DFT results

GGA-PBEsol gives AgIrLa2 in P4/mmm a K0 of 85 GPa.
SevenNet-0 (machine-learned potential) gives ordered Mg0.2Cd0.2Zn0.6S in R3m an E_f of -0.88 eV atom⁻¹.
GGA-PBEsol predicts that ScRuNiGa in F-43m has an E_f of -0.54 eV atom⁻¹.
r2SCAN50 gives Ba3In2O6 in I4/mmm (+1% uniaxial strain along [110]) a calculated minimum vertical band gap of 5.713 eV.
GGA-PBEsol predicts that MnNb3 in Cmmm has a K0 of 198 GPa.
r²SCAN gives Co8N in Fm-3m (+4.5% shear strain between [001] and [110]) a min. optical phonon freq. at Γ (imag. as negative) of 91.93 cm^-1.
In the lab, unstrained GeO2 (P42/mnm) shows an electronic permittivity of 4.4 (along c). In the lab, unstrained GeO2 (hexagonal, P3121) shows a size of the birefringence of 0.04. In the lab, unstrained GeO2 (quartz, P3121) shows a refractive index of 1.735. GGA-PBEsol gives hexagonal germanium(IV) oxide ((0001)-plane biaxial strain: -3%) a min. optical phonon freq. at Γ (imag. as negative) of 126.5 cm^-1, an average high-frequency dielectric constant of 3.307, a mean long-wavelength refractive index of 1.819 and a ne − no of 0.051.
RPA@r2SCAN gives CaH6RuSr in F-43m an E_f of -0.62 eV atom⁻¹.
GGA-PBEsol predicts that ClLuMoO4 in P-1 (+2% biaxial strain parallel to (001), zero out-of-plane strain) has a strain energy per atom of 7.636 meV/atom and a half-trace of the in-plane stress tensor (compression negative) of 3.542 GPa.
GGA-PBEsol predicts that CdClIMgO2Pb in Cm has a K0 of 36 GPa.
HSE06 predicts that O5PbSr4 in I4 has a min. optical phonon freq. at Γ (imag. as negative) of 58.77 cm^-1.
HSE06 predicts that RuV4W in Cmmm has an E_f of -0.31 eV atom⁻¹.